First-principles data

[r2SCAN+D3(BJ)] SnMgO2 (P4mm), at 2 GPa: theoretical smallest direct gap = 2.407 eV
[GFN1-xTB (tight binding)] W2S3Se, two-dimensional crystal, +0.5% uniaxial strain along a shortest lattice vector: theoretical smallest direct gap = 2.106 eV
[HSE06@PBE] PbNb2O6 (R3), -1% biaxial strain in the (0001) plane: theoretical smallest direct gap = 4.660 eV
[LDA] cubic SrHfO3: theoretical smallest direct gap = 3.893 eV; vs observed: SrHfO3 (Pnma): band gap 6.1 eV (film, spectroscopic ellipsometry)